Calculated properties

Compound  Space group  Method  Compression modulus [GPa]  experiment
normal spinel Zn2SnO4  Fd-3m  r2SCAN+D3(BJ)-ATM  177  bulk modulus = 150 GPa (inverse cubic spinel, 300 K, high-pressure synchrotron powder XRD)
MnPbTiZn  Pmm2  PET-OMat-S (machine-learned potential)  68  -
Al4NiRu3  Im-3m  r2SCAN  211  -
C2KLaO6  Cm  PBEsol  37  -
bcc elemental iron  Im-3m  r2SCAN  177  bulk modulus = 167 GPa (298 K)
ScAl2In3N6  C2/m  PBEsol  209  -
H4K3Na  Pm-3m  PET-OMAD-S (machine-learned potential)  14  -
Bi2MnSe2Te2  R-3m  SevenNet-l3i5+D3(BJ) (machine-learned potential)  40  -
CaSe2Te2Y2  P2/m  PBEsol  39  -
AsNb2P  Imm2  PET-MAD-S 1.6 (machine-learned potential)  163  -
HfN6Nb5  P-6m2  PBEsol  331  -
AgMn2Ni  P4/mmm  MACE-MPA-0 (machine-learned potential)  114  -